1. wilkmanite (trinickel tetraselenide) [C2/m], Se-site S (S(Se)) (5-fold site), 6.25% S: vdW-DF-C09 density of states within about 0.4 eV of the Fermi level 0.649 states/eV per atom
2. lutetium tantalate [I41/amd]: DFT (PBE) volume 14 Å³/atom; vs experiment: LuTaO4 (P2/c): volume 11.92 Å³/atom (diffraction)
3. CsMnSb [P4/nmm], neutral B at an interstitial site (B(i)), 24-atom cell: DFT (PBEsol) calculated widest gap near the Fermi level 0.216 eV, calculated gap between filled and empty levels 0.000 eV
4. CIn2O [R3m], (11-20) facet, 9.2 Å film: DFT (PBE) mean distance to the nearest neighbour 2.161 Å, distance between the film's outermost nuclei 7.929 Å, shortest distance between two atoms 2.097 Å